Cs6Se6SnZn [Cm] by PBE0@PBE → theoretical minimum direct band gap 3.207 eV
ordered In0.5Sc0.5N [Cm], in the unit cell of InGaN2 by PBEsol0 → theoretical minimum direct band gap 3.787 eV
Ba3O9Ti2Zr [Amm2] by HSE → theoretical minimum direct band gap 4.057 eV
pyrite-type HInO2, relaxed from P213 by HSE06@PBE → theoretical minimum direct band gap 3.491 eV; vs experimental value: HInO2 (Pmn21): optical gap 3.7 eV (at an unstated temperature, by diffuse reflectance, on a powder)
ordered Sc0.5Al0.5N [C2/m] by GW (G0W0@PBEsol) → theoretical minimum direct band gap 3.451 eV
cotunnite hafnia [Pnma], under biaxial strain of -2% in the (010) plane by GGA-PBE → theoretical minimum direct band gap 3.766 eV; vs experimental value: unstrained HfO2 (monoclinic, P21/c): smallest direct gap 5.61 eV (powder, 300 K, diffuse reflectance)
BaSe3 (barium triselenide) [P-42_1m], uniaxial strain ∥ [100]: +3% by HSE → theoretical minimum direct band gap 1.709 eV; vs experimental value: unstrained BaSe3 (P-421m): smallest direct gap 1.7 eV (powder, optical absorption edge)
Na2GeO3 (sodium germanate) [Cmc2_1] by HSE06@PBE → theoretical minimum direct band gap 5.071 eV
ordered Ba0.5Sr0.5TiO3 [Amm2], under biaxial strain of -0.5% in the (010) plane by GGA-PBEsol → theoretical minimum direct band gap 2.292 eV; vs experimental value: Ba0.5Sr0.5TiO3 (alloy, Pm-3m): smallest direct gap 3.96 eV (film, optical transmittance)
Ba2GaLiO4 [P4/mmm] by LDA → theoretical minimum direct band gap 1.743 eV
ordered ZnSe0.5Te0.5 [R3m] by GGA-PBE → theoretical minimum direct band gap 0.386 eV; vs experimental value: ZnSe0.5Te0.5 (alloy, F-43m): band gap 2.12 eV
ordered Sc0.25Ga0.5Al0.25N [P-42m], under biaxial strain of +1% in the (001) plane by GLLB-SC → theoretical minimum direct band gap 4.537 eV
2H-LiNbS2, uniaxial strain ∥ [11-20]: -1.2% by GW (G0W0@PBE) → theoretical minimum direct band gap 1.984 eV
Br3CsI3RbSn [C2] by HSE06@PBE → theoretical minimum direct band gap 1.383 eV
ordered Pb3Cd0.5Zn0.5Se4 [P2/m] by RPBE → theoretical minimum direct band gap 0.646 eV
ordered Mg0.5Zn0.5O [R-3m], under biaxial strain of +1.6% in the (0001) plane by PBE+D3 → theoretical minimum direct band gap 2.521 eV; vs experimental value: Mg0.5Zn0.5O (alloy, P63mc): band gap 4.5 eV (film)
ordered PbSe0.5Te0.5 [R-3m] by WC → theoretical minimum direct band gap 0.391 eV; vs experimental value: PbSe0.5Te0.5 (alloy, Fm-3m): band gap 0.3 eV (300 K, optical gap)
Cl6K3La [Fm-3m] by GGA-PBEsol → theoretical minimum direct band gap 4.493 eV
ordered In0.5Al0.5N [P3m1] by GW (G0W0@PBE) → theoretical minimum direct band gap 1.709 eV; vs experimental value: In0.5Al0.5N (alloy, wurtzite, P63mc): optical gap 2.56 eV (film, sputtered on sapphire, degenerate n-type 10^20-10^21 cm-3, Burstein-Moss shifted)
CuPt-ordered In0.5Ga0.5P by WC → theoretical minimum direct band gap 0.626 eV; vs experimental value: band gap 1.8 eV (CuPt-ordered, 298 K, approximate, spontaneously ordered sample)
brookite titanium dioxide [Pbca], uniaxial strain ∥ [001]: -1% by HSE → theoretical minimum direct band gap 3.776 eV; vs experimental value: unstrained TiO2 (brookite, Pbca): band gap 3.2 eV
Mg3Se2Te [P-3m1] by PBE+D3(BJ) → theoretical minimum direct band gap 1.059 eV
ordered Mg0.4Cd0.4Hg0.2Se [P3m1], under biaxial strain of -1.5% in the (11-20) plane by GGA-PBE → theoretical minimum direct band gap 0.267 eV
Nb2O5 (niobium(V) oxide) [I4/mmm] by GGA-PBEsol → theoretical minimum direct band gap 0.945 eV; vs experimental value: Nb2O5 (orthorhombic, Pbam): band gap 3.5 eV
Pb4S4SnTe [R3m] by LDA (remark: doubtful: the gap is so narrow that the bands may be crossed or inverted) → theoretical minimum direct band gap 0.145 eV
SiO2 [Ama2], +2% biaxial strain in the (100) plane by GGA-PBEsol → theoretical minimum direct band gap 5.590 eV; vs experimental value: unstrained SiO2 (P42/mnm): optical gap 8.75 eV (single crystal, 290 K, optical absorption threshold)
ordered AlSb0.75As0.25 [P-43m] by HSEsol → theoretical minimum direct band gap 1.575 eV
ordered Ge0.25Si0.75O2 [C2] by AM05 → theoretical minimum direct band gap 4.529 eV
Fe2HfMoSb2 [R3m], +1.5% (0001) biaxial strain, out-of-plane dimension fixed by GGA-PBEsol → theoretical minimum direct band gap 0.424 eV
HISe2Y2 [Pmm2] by GW (G0W0@LDA) (remark: doubtful: the step to a band edge, which was taken from another method's bands, may not hold here) → theoretical minimum direct band gap 1.059 eV
Ga2PAs [P3m1], on the lattice of Al2PAs by PBE0@PBE → theoretical minimum direct band gap 2.221 eV; vs experimental value: GaP0.5As0.5 (alloy, F-43m): smallest direct gap 2.04 eV (polycrystal, 1e+17 carriers per cm³, 300 K, electroreflectance)
Al2LaO6Y [R32] by HSE → theoretical minimum direct band gap 6.237 eV